Computed values

Calculations on SnHfO4 (Cmmm) (under biaxial strain of +1.6% in the (100) plane, other dimensions fixed) with DFT-PBE yield a directional harmonic mean hole mass ⟨1/m_h*⟩⁻¹ of 1.810 m_0, a strain energy E_s of 9.715 meV per atom and a mean in-plane normal stress in the tension-positive convention of 7.767 GPa.

With DFT-PBE, we obtain for CdZn2S3 (P3m1) (+1.5% uniaxial strain along [11-20]) an atomic volume of 22.1 Å³/atom.

Calculations on MnS2 (Pnnm) (-1.5% [100] uniaxial strain) with AM05 yield a magnetic moment per atom of 0.00 Bohr magnetons per atom.

With SevenNet-l3i5 (machine-learned potential), we obtain for TiLaO3 (P3m1) a formation enthalpy of -2.92 eV per atom.

Calculations on a freestanding sheet of TaWS2Te2 with DFT-r2SCAN (remark: doubtful) yield a WF of 4.82 eV.

With MACE-MPA-0 (machine-learned potential), we obtain for Ga4AlP5 (I-4) (remark: without LO-TO splitting) a highest optical phonon frequency at Γ of 414 cm⁻¹.

With DFT-PBEsol, we obtain for Sn2Cu3Ag3 (Pm) (+1.6% [001] uniaxial strain) a calculated band gap E_g of 0.00 eV.

With DFT-HSE06, we obtain for ordered Sn0.5Si0.5O2 (P2) (fixed TiSiO4 cell) a calculated minimum direct band gap of 4.620 eV.

With DFT (LDA), we obtain for MgCa3F8 (Cmmm) (under biaxial strain of -3% in the (010) plane) a calculated minimum direct band gap of 6.562 eV.

Calculations on Mo4S3Se4Te (Pm) (-1% [010] uniaxial strain) with HSE06@PBE yield a calculated band gap E_g of 1.01 eV.

Calculations on W2AlCuO8 (P2) with SevenNet-0 (machine-learned potential) yield a VRH shear modulus G of 44.51 GPa, a Young's modulus (Voigt–Reuss–Hill average) of 122.2 GPa, a Voigt-Reuss-Hill Poisson ratio ν_VRH of 0.372, a longitudinal wave speed c_L in a polycrystal of 5.424 km s⁻¹, a transverse wave speed c_T in a polycrystalline solid of 2.446 km s⁻¹ and an elastic-constant Debye temperature T_D of 370.4 K.

With AM05, we obtain for WGeSi (Cm) (+3% [010] uniaxial strain) a calculated band gap E_g of 0.00 eV.

With PET-OMat-S (machine-learned potential), we obtain for InYN2 (P4/mmm) a frequency of the lowest Γ-point optical mode (negative values denote imaginary frequencies) of 116.2 cm⁻¹.

Calculations on AlGaInSb3 (Imm2) (under biaxial strain of +2% in the (100) plane) with PET-OMat-S (machine-learned potential) (remark: without LO-TO splitting) yield a highest optical phonon frequency at Γ of 298 cm⁻¹.

Experiment gives NbYO4 (C2/c) an optical gap of 4.4 eV (at an unstated temperature, from Tauc plots of transmittance, on a single crystal). With HSE06@PBE, we obtain for tetragonal NbYO4 (at 5 gigapascals) a calculated band gap E_g of 5.86 eV.

With PBE+D3(BJ), we obtain for Cd2AsI (R3m) (fixed Cd2AsBr cell) (remark: doubtful) a stiffness matrix element C44 of 3.29 GPa and a Voigt-Reuss-Hill Poisson ratio ν_VRH of 0.384.

Calculations on Li6S2HI (C2) (under biaxial strain of -1.5% in the (001) plane) with DFT-PBEsol yield a directional harmonic mean hole mass ⟨1/m_h*⟩⁻¹ of 1.126 m_0, a strain energy E_s of 1.398 meV per atom and a mean in-plane normal stress in the tension-positive convention of -0.754 GPa.

Calculations on Zr2HfCN2 (C2) with PET-OMat-S (machine-learned potential) yield an atomic volume of 12.3 Å³/atom.

When unstrained GaP (zincblende, F-43m) is measured, the shear modulus is 58 GPa (isotropic polycrystal average), the Young's modulus is 142.9 GPa (isotropic polycrystal average) and the Poisson's ratio is 0.307. Calculations on GaP (fixed InP cell) with PBE+D3(BJ) yield a VRH shear modulus G of 37.04 GPa, a Young's modulus (Voigt–Reuss–Hill average) of 74.27 GPa, a stiffness matrix element C11 of 66.56 GPa, a stiffness matrix element C12 of 4.05 GPa, a stiffness matrix element C44 of 41.48 GPa and a Voigt-Reuss-Hill Poisson ratio ν_VRH of 0.003.

Calculations on CoFe4Li3O8 (P-1) with PBE+U yield an a of 5.955 Å, a b-axis length of 5.966 Å and a unit-cell edge length c of 5.989 Å.

Calculations on ordered Sn0.125Si0.875 (Amm2) (under biaxial strain of -2% in the (001) plane) with DFT-r2SCAN yield an atomic volume of 21.2 Å³/atom.

With DFT-r2SCAN, we obtain for ordered NaMg0.5Cd0.5 (P63/mmc) an electronic density of states near the Fermi level (within about 0.2 eV) of 0.499 states/eV per atom.

Calculations on V2PbBaSe6 (P-6m2) with PW91 yield a magnetic moment per atom of 0.17 Bohr magnetons per atom.

Calculations on ScVAs2 (R-3m) (-0.8% biaxial strain in the (0001) plane) with DFT-PBEsol yield a magnetic moment per atom of 0.38 Bohr magnetons per atom.

With DFT (LDA), we obtain for Zr2HfCo6Si6 (C2/m) (+1.5% [100] uniaxial strain) an electronic density of states near the Fermi level (within about 0.4 eV) of 0.599 states/eV per atom, a strain energy E_s of 2.594 meV per atom and a σ_uniaxial (tensile > 0) of 4.378 GPa.

Calculations on Cd3S2Se (P3m1) (+1% [0001] uniaxial strain) with DFT-PBE yield a calculated band gap E_g of 0.62 eV.

With DFT-PBEsol, we obtain for Cu3Co3OsNb (P-4m2) an atomic volume of 12.0 Å³/atom.

With PET-OMat-S+D3(BJ) (machine-learned potential), we obtain for In6As5N (P31m) (remark: without LO-TO splitting) a highest optical phonon frequency at Γ of 468 cm⁻¹.

Calculations on ordered Si0.5Ge0.25Sn0.25 (P3m1) (under biaxial strain of +0.8% in the (11-20) plane) with DFT-r2SCAN yield a lattice strain Δd/d_0 of the (11-20) planes of -0.603 %.

With DFT-PBEsol, we obtain for ordered K0.4Na0.6F (I4/mmm) a stiffness matrix element C33 of 81.53 GPa, a stiffness matrix element C44 of 17.88 GPa, a Voigt-Reuss-Hill Poisson ratio ν_VRH of 0.254, a longitudinal wave speed c_L in a polycrystal of 5.062 km s⁻¹, a transverse wave speed c_T in a polycrystalline solid of 2.908 km s⁻¹ and an elastic-constant Debye temperature T_D of 387.5 K.

With MACE-MPA-0 (machine-learned potential), we obtain for ordered Sn0.375Si0.625 (P-43m) (-1.2% [111] uniaxial strain) a frequency of the lowest Γ-point optical mode (negative values denote imaginary frequencies) of 78.60 cm⁻¹.

As measured, GeTe (R3m) has a density of 6.2 g/cm³. Calculations on GeTe (P63/mmc) with DFT-PBE yield a ρ_calc of 6.053 g/cm^3, a mean nearest-neighbour distance of 3.020 Å, an a of 4.175 Å, a unit-cell edge length c of 7.278 Å and a shortest Ge–X distance (X any atom) of 3.020 Å.